DFT results

r2SCAN meta-GGA gives Ba₂BN₂I (#166) (remark: doubtful) a hole effective mass (harmonic mean over directions) of 2.320 m_0. r2SCAN meta-GGA gives In₂Li₂Se₃Te (#5) a volume of 28 Å³ per atom. M06 predicts that Zn₅S₄Te (#160) (4.5 GPa) has a computed minimum vertical band gap of 1.820 eV. HSE06 hybrid DFT gives NbSr₂O₄ (#139) (5 GPa) a computed E_gap of 0.0 eV. r2SCAN meta-GGA predicts that Al₃Ga₃Y₂ (#47) has a volume of 19 Å³ per atom. MACE-MPA-0 (machine-learned potential) gives InTlK₂Br₄ (#10) a volume of 38 Å³ per atom. r2SCAN meta-GGA gives Lu₂MgGeO₆ (#146) (-2.4% equibiaxial strain in (0001)) (remark: without LO-TO splitting) an ω_max(Γ) of 719 cm-1. N12-SX gives Ga₅In₃N₈ (#156) a computed E_gap of 1.6 eV. DFT-LDA gives AgScS₂ (#156) a computed E_gap of 1.3 eV. r2SCAN+D3(BJ) gives Se (P3121) (+0.75% shear strain between [11-20] and [0001]) (remark: without LO-TO splitting) an ω_max(Γ) of 234 cm-1. When unstrained Se (trigonal, P3121) is measured, the highest zone-centre phonon is 233 cm⁻¹ (vibrational spectroscopy). r2SCAN meta-GGA gives GaNi₄Y (#65) an electrical resistivity at 300 K of 13 μΩ-cm. DFT-LDA predicts that Al₂Co₂Si (#164) (uniaxially strained by -2% along [0001]) has a volume of 12 Å³ per atom.